Simulation summary

r2SCAN gives Mg2CdZnTe4 (space group Pmm2) a lattice constant a of 4.515 Å, a unit-cell parameter b of 9.067 Å, a c of 6.404 Å, a mass density of 4.667 g cm⁻³, a nearest-neighbor distance averaged over all atoms of 2.732 Å and an average distance from Te to its 4 nearest neighbors of 2.773 Å.
PBEsol gives La3Sn (space group Pm-3m) a lattice constant a of 4.948 Å, a mass density of 7.338 g cm⁻³ and a nearest-neighbor distance averaged over all atoms of 3.499 Å. Experimentally, it has a = 5.125 Å (diffraction).
r2SCAN predicts that FePt2Ni (space group P4/mmm) has a lattice constant a of 3.855 Å, a c of 3.641 Å, a mass density of 15.49 g cm⁻³, a nearest-neighbor distance averaged over all atoms of 2.651 Å, a minimum first-shell coordination distance d_min of Fe of 2.651 Å and a first-shell Fe bond distance (max.) of 2.726 Å. In experiments on it, a = 3.871, c = 3.635 Å (ferronickelplatinum) and the density is 15.39 g/cm³ (ferronickelplatinum).
r2SCAN gives RbMg4Sb3 (space group P4/mmm) a lattice constant a of 4.716 Å, a c of 11.29 Å, a mass density of 3.623 g cm⁻³ and a nearest-neighbor distance averaged over all atoms of 2.990 Å.
PBEsol predicts that Ba2PCl (space group R-3m) has a lattice constant a of 4.598 Å, a c of 22.40 Å, a mass density of 4.143 g cm⁻³ and a nearest-neighbor distance averaged over all atoms of 3.197 Å. As measured, it has a = 4.63, c = 22.71 Å (anti-α-NaFeO2 type) and a density of 4.01 g/cm³ (anti-α-NaFeO2 type).
PBEsol gives Y2AgAuTe (space group P-6m2) (at 1.5 gigapascals) a lattice constant a of 4.517 Å, a c of 7.096 Å, a mass density of 8.083 g cm⁻³, a nearest-neighbor distance averaged over all atoms of 2.926 Å, a minimum first-shell coordination distance d_min of Te of 3.205 Å and a first-shell Te bond distance (max.) of 3.548 Å.
r2SCAN gives MgZrN2 (space group R-3m) (at 15 GPa) a lattice constant a of 3.148 Å, a c of 14.94 Å, a mass density of 5.576 g cm⁻³, a nearest-neighbor distance averaged over all atoms of 2.195 Å, a minimum first-shell coordination distance d_min of N of 2.187 Å and a first-shell N bond distance (max.) of 2.220 Å.
r2SCAN predicts that LaYAl2 (space group P4/mmm) has a lattice constant a of 3.718 Å, a c of 7.382 Å, a mass density of 4.585 g cm⁻³ and a nearest-neighbor distance averaged over all atoms of 3.162 Å.
r2SCAN predicts that Sc6Al2CO (space group Fm-3m) has a lattice constant a of 8.869 Å, a mass density of 3.349 g cm⁻³ and a nearest-neighbor distance averaged over all atoms of 2.396 Å.
r2SCAN gives LiMgInO3 (space group Imm2) a lattice constant a of 3.097 Å, a unit-cell parameter b of 4.268 Å, a c of 9.279 Å, a mass density of 5.253 g cm⁻³ and a nearest-neighbor distance averaged over all atoms of 2.128 Å.
r2SCAN predicts that TiCu2Al3 (space group Pm) has a lattice constant a of 4.208 Å, a unit-cell parameter b of 3.022 Å, a c of 6.861 Å, a mass density of 5.000 g cm⁻³, a nearest-neighbor distance averaged over all atoms of 2.570 Å and a conventional unit cell angle β of 103.0 degrees.
PBEsol gives Sc3YO (space group Pm-3m) (at 0.5 GPa) a lattice constant a of 4.561 Å, a mass density of 4.198 g cm⁻³, a nearest-neighbor distance averaged over all atoms of 2.469 Å and an average distance from the Sc site to its 2 nearest neighbors of 2.280 Å.
r2SCAN predicts that Ba2PbSnO6 (space group C2/m) has a lattice constant a of 10.30 Å, a unit-cell parameter b of 5.946 Å, a c of 5.983 Å, a mass density of 7.748 g cm⁻³, a nearest-neighbor distance averaged over all atoms of 2.210 Å and a conventional unit cell angle β of 125.4 degrees.
r2SCAN predicts that B4N2PAs (space group P3m1) (at 6 GPa) has a lattice constant a of 2.915 Å, a c of 9.795 Å, a mass density of 4.082 g cm⁻³, a nearest-neighbor distance averaged over all atoms of 1.698 Å, a minimum first-shell coordination distance d_min of As of 1.902 Å and a first-shell As bond distance (max.) of 2.044 Å.
r2SCAN predicts that ordered Sn0.25Si0.75 (space group P-3m1) (at 1.5 gigapascals) has a lattice constant a of 4.000 Å, a c of 13.30 Å, a mass density of 3.659 g cm⁻³, a nearest-neighbor distance averaged over all atoms of 2.406 Å, a minimum first-shell coordination distance d_min of Sn of 2.513 Å and a first-shell Sn bond distance (max.) of 2.592 Å.
HSE06 gives Na2ThAs2 (space group P-3m1) (under biaxial strain of +2.4% in the (11-20) plane) a lattice constant a of 4.541 Å, a c of 7.774 Å, a mass density of 5.213 g cm⁻³, a nearest-neighbor distance averaged over all atoms of 2.930 Å, a minimum first-shell coordination distance d_min of Na of 2.907 Å and a first-shell Na bond distance (max.) of 3.298 Å.
r2SCAN predicts that InAlPAs (space group Pmm2) (under biaxial strain of -2.4% in the (010) plane) has a lattice constant a of 3.973 Å, a unit-cell parameter b of 4.167 Å, a c of 5.653 Å, a mass density of 4.395 g cm⁻³, a nearest-neighbor distance averaged over all atoms of 2.428 Å and a minimum first-shell coordination distance d_min of In of 2.537 Å.
r2SCAN gives In4PAsSb2 (space group Pmm2) a lattice constant a of 4.448 Å, a unit-cell parameter b of 4.448 Å, a c of 12.52 Å, a mass density of 5.422 g cm⁻³, a nearest-neighbor distance averaged over all atoms of 2.698 Å and a minimum first-shell coordination distance d_min of As of 2.668 Å.
PBEsol gives BiCuSeO (space group P4/nmm) (-0.75% biaxial strain in the (001) plane) a lattice constant a of 3.867 Å, a c of 8.972 Å, a mass density of 9.098 g cm⁻³, a nearest-neighbor distance averaged over all atoms of 2.398 Å, a minimum first-shell coordination distance d_min of O of 2.316 Å and a first-shell O bond distance (max.) of 2.316 Å. Measurements on unstrained BiCuSeO (P4/nmm) find a = 3.929, c = 8.929 Å (powder XRD). Measurements on unstrained BiCuSeO (P4/nmm) find a density of 8.9 g/cm³ (298 K, theoretical density from cell).
r2SCAN predicts that Ca2N2F (space group C2/c) (under biaxial strain of +1% in the (001) plane) has a lattice constant a of 12.61 Å, a unit-cell parameter b of 4.110 Å, a c of 6.105 Å, a mass density of 2.820 g cm⁻³, a nearest-neighbor distance averaged over all atoms of 1.918 Å and a minimum first-shell coordination distance d_min of N of 1.329 Å.
HSE06 predicts that BaSe2S (space group P-42_1m) has a lattice constant a of 7.185 Å, a c of 4.359 Å, a mass density of 4.832 g cm⁻³, a nearest-neighbor distance averaged over all atoms of 2.506 Å, a minimum first-shell coordination distance d_min of S of 2.228 Å and a first-shell S bond distance (max.) of 2.228 Å.
r2SCAN predicts that NaZnSeH (space group R-3m) has a lattice constant a of 3.957 Å, a c of 32.31 Å, a mass density of 3.829 g cm⁻³ and a nearest-neighbor distance averaged over all atoms of 2.105 Å.
HSE06 gives CsKPtC2 (space group P3m1) a lattice constant a of 5.487 Å, a c of 5.220 Å, a mass density of 4.772 g cm⁻³, a nearest-neighbor distance averaged over all atoms of 2.186 Å and an average distance from K to its 9 nearest neighbors of 3.458 Å.
PBEsol predicts that MgAg2SiSe4 (space group Pmn2_1) has a lattice constant a of 7.995 Å, a unit-cell parameter b of 7.199 Å, a c of 6.793 Å, a mass density of 4.961 g cm⁻³, a nearest-neighbor distance averaged over all atoms of 2.392 Å and an average nearest-neighbor distance for selenium atoms of 2.292 Å.